{"formula": "Mo₂W₃Nb", "sg": "Amm2, orthorhombic", "case": "[010] axis strained uniaxially by +2.25%", "xc": "WC", "remark": "doubtful: the k-mesh, or the interpolation on it, may be too coarse", "density of states N(E) averaged over approximately E_F ± 0.2 eV [states/eV per atom]": 0.452}
{"formula": "GeSiO₄", "sg": "F4̄3m, cubic", "xc": "LAK", "ΔH_f [eV/atom]": -2.38}
{"formula": "Sb₂SSeI₂", "sg": "Pmn2₁, orthorhombic", "case": "-3% biaxial strain in (001), no Poisson relaxation", "xc": "PET-MAD-S 1.6+D3(BJ) (machine-learned potential)", "strain energy E_s [meV/atom]": 10.52, "mean biaxial stress (tension positive) [GPa]": -1.983}
{"formula": "Cs₂TeCl₆", "sg": "Fm3̄m, cubic", "xc": "GW (G0W0 from PBE)", "calculated minimum direct band gap [eV]": 4.193}
{"formula": "ZnHgI4", "sg": "P-4m2", "case": "-2.4% uniaxial strain along [100]", "xc": "PBE+D3(BJ)", "remark": "without LO-TO splitting", "top zone-centre optical mode [cm⁻¹]": 200}
{"formula": "Ge₅SiN₈", "sg": "R3̄m, rhombohedral", "xc": "GGA-PBE", "remark": "doubtful: it includes the strain energy of another functional's geometry", "ΔH_f [eV/atom]": -0.16}
{"formula": "Ti₂STe₂Se", "case": "isolated sheet, -0.5% equibiaxial in-plane strain", "xc": "HSE03", "electron work function [eV]": 4.84}
{"formula": "GaSe", "case": "sheet, +2.4% biaxial strain in its plane", "xc": "MACE-MPA-0+D3(BJ) (machine-learned potential)", "minimum optical phonon frequency ω_min at the Γ point (imaginary modes negative) [cm⁻¹]": 55.28}
{"formula": "Ti₂NF₂Cl", "sg": "Pmmm, orthorhombic", "xc": "GGA-PBEsol", "density of states N(E) averaged over approximately E_F ± 0.2 eV [states/eV per atom]": 0.424}
{"formula": "TiCaO₂S", "sg": "P4/mmm, tetragonal", "xc": "LDA", "ΔH_f [eV/atom]": -2.74}
{"formula": "Ga-II", "sg": "I4̄3d, cubic", "xc": "GGA-PBEsol", "density of states N(E) averaged over approximately E_F ± 0.2 eV [states/eV per atom]": 0.402}
{"formula": "Au₃KS₂", "sg": "C2/m, monoclinic", "xc": "HSE06@PBE", "calculated minimum direct band gap [eV]": 2.139}
{"formula": "bcc Au", "xc": "SCAN", "density of states N(E) averaged over approximately E_F ± 0.2 eV [states/eV per atom]": 0.282, "Fermi velocity averaged over the Fermi surface [10⁵ m/s]": 14.29}
{"formula": "ZrSiO₄", "sg": "Imm2, orthorhombic", "case": "with the lattice vectors of GeSiO₄", "xc": "GGA-PBE", "average nearest-neighbor distance ⟨d_NN⟩ [Å]": 1.689, "avg. NN distance at the Zr site (4 neighbors) [Å]": 1.945}
{"formula": "Rb4Au7Sn2", "sg": "R-3m", "case": "-0.75% uniaxial strain along [0001]", "xc": "PET-OMat-S (machine-learned potential)", "volume [A^3/atom]": 31.7, "lab value": "unstrained Rb4Au7Sn2 (R-3m): volume 29.88 Å³/atom (diffraction)"}
{"formula": "RuC₂", "sg": "Immm, orthorhombic", "case": "with the lattice vectors of RuB₂", "xc": "GGA-PBEsol", "calculated E_gap [eV]": 0.00}